Computed values

According to DFT-PBE, Ni₂Co₃Si₁₀ [C2/m] (-1% uniaxial deformation along [010]) has an average volume per atom of 12.9 Å³ per atom.
According to DFT-PBEsol, NiSi₂ [Fm-3m] (+1.5% uniaxial deformation along [001]) has an average volume per atom of 13.1 Å³ per atom. Measurements on unstrained NiSi2 (Fm-3m) find a volume of 13.17 Å³/atom (diffraction).
At the DFT-PBEsol level, Hf2TiMoO8 [P2] shows an average volume per atom of 12.9 Å³ per atom.
At the DFT-PBE level, Zr₂Sr₃O₇ [I4/mmm] shows an average volume per atom of 15.3 Å³ per atom.
At the PET-MAD-S 1.6+D3(BJ) (machine-learned potential) level, ordered WS₁.₂₅Se₀.₇₅ [Cm] (Cm ordered phase, 40% dissimilar pairs) shows an average volume per atom of 18.9 Å³ per atom.
According to DFT-PBE, ordered AlP₀.₇₅As₀.₂₅ [P-4m2] (+2.25% isotropic strain within the (001) plane) has an average volume per atom of 22.0 Å³ per atom.
According to DFT-PBE, Mn₂SeSO₈ [Amm2] (FM ordering) has an average volume per atom of 13.2 Å³ per atom.
According to DFT-PBEsol, Ga₂Ca [P6₃/mmc] has an average volume per atom of 20.4 Å³ per atom.
According to PET-OMat-S (machine-learned potential), NbLaO₄ [P-4m2] (pressure: 12 GPa) has an average volume per atom of 12.0 Å³ per atom. In experiments on NbLaO4 (C2/c) at ambient pressure, the volume is 13.85 Å³/atom (diffraction).
According to GFN1-xTB (tight binding), CuPt-type In₀.₅Ga₀.₅P (-1% isotropic strain within the (0001) plane) has an average volume per atom of 23.8 Å³ per atom.
According to PBE+D3(BJ), NbW3S7Se [Pm] (-0.75% uniaxial strain along [010]) has an average volume per atom of 17.8 Å³ per atom.
At the DFT-PBEsol level, WNbO₅ [I4mm] shows an average volume per atom of 18.3 Å³ per atom.
At the DFT-PBEsol level, SnS₂ [Pa-3] shows an average volume per atom of 20.8 Å³ per atom.
According to PET-MAD-S 1.6 (machine-learned potential), AuPdLi₂ [Fm-3m] has an average volume per atom of 13.6 Å³ per atom.
At the r2SCAN+rVV10 level, WC-type VN [P-6m2] shows an average volume per atom of 8.5 Å³ per atom. In the lab, VN (Fm-3m) shows a volume of 8.77 Å³/atom (diffraction).
At the AM05 level, Cr₂SbTe [P-6m2] (+2.4% isotropic strain within the (0001) plane) shows an average volume per atom of 20.4 Å³ per atom.
At the PBE+U level, Sr2FeGaF9 [P21] shows an average volume per atom of 14.6 Å³ per atom.
At the DFT (LDA) level, MnBe₃ [Pm-3m] shows an average volume per atom of 8.1 Å³ per atom.
According to r2SCAN+D3(BJ), GaSc₄Y₃N₈ [Pmmm] has an average volume per atom of 12.3 Å³ per atom.
According to PBE+U, V₂Ti₇K₂O₁₉ [C2/m] has an average volume per atom of 12.3 Å³ per atom.
At the DFT-PBE level, rock-salt ZrN [Fm-3m] (+3% uniaxial deformation along [111]) shows an average volume per atom of 12.3 Å³ per atom. Experimentally, unstrained ZrN (Fm-3m) has a volume of 11.99 Å³/atom (diffraction).
According to WC, LiCs₂SbI₆ [Fm-3m] (pressure: 3 GPa) has an average volume per atom of 35.8 Å³ per atom.
According to DFT-PBE, HfGeO₄ [Cmmm] (-3% isotropic strain within the (001) plane) has an average volume per atom of 11.0 Å³ per atom. Experiment gives unstrained HfGeO4 (I41/a) a volume of 10.34 Å³/atom (diffraction).
At the PBE+U level, LiCrSnO4 [Imma] shows an average volume per atom of 11.8 Å³ per atom.